Simulation summary

When MnSiO3 [R-3, no. 148] (+1.6% equibiaxial strain in (0001)) is calculated with hybrid DFT (HSE06) (remark: without LO-TO splitting), the top optical phonon is 786 cm⁻¹.

We ran DFT (PBEsol) on CaSn2S3 [P-3m1, no. 164] and found that its calculated band gap is 0.32 eV.

We ran DFT (r2SCAN) on NaAgAlF6 [C2, no. 5] and found that its mean distance from the Na site to its 6 nearest neighbours is 2.359 Å.

We ran DFT (r2SCAN) on BaTiO3 [Amm2, no. 38] and found that its longest distance from Ba to its first shell of neighbours is 2.977 Å.

We ran PBEsol+D3(BJ) on Cs2BaCl4 [I4/mmm] and found that its volume is 41.1 Å³ per atom.

When Hf4C3N [P4/mmm, no. 123] is calculated with DFT (r2SCAN), the resistivity at 300 K is 14.2 μΩ cm.

When BiGaO2S [P4mm] is calculated with hybrid DFT (HSE06), the calculated band gap is 2.41 eV.

When CaCo2BP [I4mm, no. 107] is calculated with DFT (r2SCAN), the lattice constant a is 3.599 Å, the lattice constant c is 10.37 Å, the density is 4.937 g/cm³ and the mean distance to the nearest neighbour is 2.218 Å.

When ordered Ga0.25Al0.75As0.5P0.25Sb0.25 [Cm, no. 8] is calculated with DFT (PBEsol), the hole mass (harmonic mean over directions) is 0.206 m_e, the shear modulus (Hill average) is 38.15 GPa, the Young's modulus (Hill average) is 96.60 GPa, the highest zone-centre vibration of the computed cell is 385.7 cm⁻¹, the energy of mixing from GaAl3P3Sb and GaAl3As3Sb in the R3m structure is 2.528 meV/atom and the Poisson's ratio (Hill average) is 0.266.

We ran DFT (r2SCAN) on Pd2ZnAl [Fm-3m, no. 225] and found that its density is 9.024 g/cm³, its mean distance to the nearest neighbour is 2.632 Å and its mean distance from Zn to its 12 nearest neighbours is 2.768 Å.

We ran PBEsol0 on Ge5Si3 [Pm] and found that its calculated smallest direct gap is 1.508 eV.

Experiment gives K3Sb (P63/mmc) a volume of 42.02 Å³/atom (diffraction). When hexagonal K3Sb is calculated with DFT (LDA), the volume is 39.0 Å³ per atom.

In the lab, Al2SiO5 (Pnma) shows a band gap of 9.1 eV (single crystal, XPS valence edge plus core-level electron energy loss onset). When Al2SiO5 [Cmcm, no. 63] is calculated with DSH, the calculated band gap is 9.67 eV.

We ran AFQMC on SiNH6F [R3m, no. 160] and found that its cohesive energy is 3.311 eV/atom.

We ran DFT (PBEsol) on Cu3S [Cmcm, no. 63] and found that its density is 7.270 g/cm³, its mean distance to the nearest neighbour is 2.265 Å, its lattice constant a is 6.911 Å, its lattice constant b is 5.477 Å, its lattice constant c is 5.376 Å and its mean distance from the Cu site to its 2 nearest neighbours is 2.288 Å.

When NiAu3 [I4/mmm] is calculated with EAM (force field), the volume is 15.6 Å³ per atom.

We ran hybrid DFT (HSE06) on LaCu2Zn2 [I4/mmm] (remark: without LO-TO splitting) and found that its top optical phonon is 176 cm⁻¹.

We ran DFT (PBEsol) on TaW5 [Cmmm, no. 65] and found that its density of states within about 0.2 eV of the Fermi level is 0.378 states/eV per atom, its shear modulus (Hill average) is 141.3 GPa, its Young's modulus (Hill average) is 367.0 GPa, its Poisson's ratio (Hill average) is 0.299, its longitudinal speed of sound in a polycrystal is 5.079 km/s and its transverse speed of sound in a polycrystal is 2.720 km/s.

When ordered Pd2In0.5Ga0.5Al2 [C2/m, no. 12] (under 6 GPa) is calculated with DFT (PBEsol), the volume is 15.9 Å³ per atom.

We ran DFT (PBEsol) on CaSc2ZrO6 [R3, no. 146] (under 5 GPa) and found that its calculated smallest direct gap is 4.513 eV.

When HfSnSSe3 [P3m1, no. 156] (under 4 GPa) is calculated with optB88-vdW (remark: doubtful: the gap is so narrow that the bands may be crossed or inverted), the calculated smallest direct gap is 1.196 eV.

When NaRa2O6Br [Fm-3m, no. 225] ((001) biaxial strain, ε∥ = -1.5%, ε⊥ = 0) is calculated with hybrid DFT (HSE06), the calculated smallest direct gap is 2.926 eV.

When ScCuOTe [P4/nmm, no. 129] is calculated with PET-OMAD-S (machine-learned potential), the bulk modulus is 87 GPa.

When Ta2WMoC4 [Amm2] is calculated with optB88-vdW, the calculated band gap is 0.00 eV.